Calculations on Na₃LiH₁₂Si₈O₂₄ in P1, No. 1 with DFT-r2SCAN yield a computed Eg of 5.84 eV. With r2SCAN+rVV10+SOC, we obtain for the (11-20) surface of Ti2WMoC4 in R3m (7.6 Å film) a computed Eg of 0.00 eV. With HSE06+D3(BJ), we obtain for a sheet of ordered HfS₁.₆Se₀.₄ in C2/m, No. 12 (1L) a computed Eg of 1.85 eV. Measurements on bulk HfS1.6Se0.4 (alloy, P-3m1) find a band gap of 1.73 eV (300 K, optical absorption edge). With DFT-r2SCAN, we obtain for the (110) surface of Ta4WMo5 in P4/mmm (9.0 Å film) a computed Eg of 0.00 eV. With GW (G₀W₀@r2SCAN), we obtain for K₂RbTlCd₂Si₂S₈ in P222, No. 16 a computed Eg of 4.46 eV. With HISS, we obtain for TiSn₂S₂Se₄ in C2/m, No. 12 a computed Eg of 0.90 eV. Calculations on Cu8Ni4In3Sn in I4mm with HISS yield a computed Eg of 0.00 eV. With DFT-PBEsol, we obtain for SrFeRhAs₂ in I4̄m2, No. 119 a computed Eg of 0.00 eV. With PBEsol+D3(BJ), we obtain for InGa₃P₃As in Pm, No. 6 a computed Eg of 0.84 eV. Calculations on Ti₃Co₂Cu in P3̄m1, No. 164 with DFT (LDA) yield a computed Eg of 0.00 eV. With BEEF-vdW, we obtain for the (010) surface plane of Ta₄Au in Fmmm, No. 69 (9.0 Å thick) a computed Eg of 0.00 eV. Calculations on the (100) surface plane of LaNi₂BiAs in P4/nmm, No. 129 (6.6 Å thick) with DFT-r2SCAN yield a computed Eg of 0.00 eV. With DFT-HSE06, we obtain for the (010) surface plane of Zr₂S₃ in C2/m, No. 12 (21.4 Å thick) a computed Eg of 0.00 eV. With r2SCAN+D3(BJ)-ATM, we obtain for a sheet of Sn2O3 in C2/m (1 layer) a computed Eg of 2.42 eV. Calculations on Nb2CoSi2 in Immm with DFT-HSE06 yield a computed Eg of 0.00 eV. Calculations on Pd₂AgSn₄ in R3̄m, No. 166 with DFT-PBEsol yield a computed Eg of 0.00 eV. With HSE12s, we obtain for FePt₄ in I4/m, No. 87 a computed Eg of 0.00 eV. Calculations on the (10-10) surface of Ti2Ni3Cu3 in R32 (9.8 Å film) with DFT-r2SCAN yield a computed Eg of 0.00 eV. With DFT-PBEsol, we obtain for the (001) surface of Ni3Bi2Te2 in C2/m (11.5 Å film) a computed Eg of 0.00 eV. With GW (G₀W₀@r2SCAN), we obtain for ZrSnO4 in I41md a computed Eg of 4.23 eV. With DFT-HSE06, we obtain for the (11-20) surface of RbLaSe2 in R-3m (17.6 Å film) a computed Eg of 2.76 eV. With SOGGA, we obtain for Pt2S3Se in Pm a computed Eg of 0.29 eV. With optB88-vdW, we obtain for SrAgBi in F4̄3m, No. 216 a computed Eg of 0.00 eV. With DFT-HSE06, we obtain for a (11-20) film of PtFeO₂ (approximately 8 Å thick, indexed in the ordered unit cell, with Ni on the outermost Fe sites) a computed Eg of 0.00 eV.